[r2SCAN+rVV10] K₂NiRuH₆ (space group Fm3̄m): bulk modulus K = 72 GPa
[DFT-PBE] GdMgCuAu (space group F4̄3m): bulk modulus K = 73 GPa
[DFT (r2SCAN)] AlB2-type MnB₂: bulk modulus K = 196 GPa; vs measured: bulk modulus 169.9 GPa (powder, X-ray diffraction in a diamond anvil cell)
[DFT-PBE] zircon-type ScAsO₄ (space group I4₁/amd): bulk modulus K = 140 GPa
[DFT (r2SCAN)] YOs2 (space group Fd-3m): bulk modulus K = 225 GPa
[DFT (r2SCAN)] CrRh₃ (space group P6₃/mmc): bulk modulus K = 234 GPa
[DFT-PBE] B33 TiNi: bulk modulus K = 154 GPa; vs measured: TiNi (B2, Pm-3m): bulk modulus 140 GPa
[DFT (r2SCAN)] Ir₃Sn (space group I4/mmm): bulk modulus K = 283 GPa
[DFT (r2SCAN)] Au₇P₁₀I (space group P6̄2m): bulk modulus K = 89 GPa
[DFT-PBE] HoMoBS (space group P6₃mc): bulk modulus K = 136 GPa
[DFT (r2SCAN)] LuOs₂ (space group P6₃/mmc), without spin polarization: bulk modulus K = 239 GPa
[DFT (r2SCAN)] TiCuSn (space group P6₃mc): bulk modulus K = 108 GPa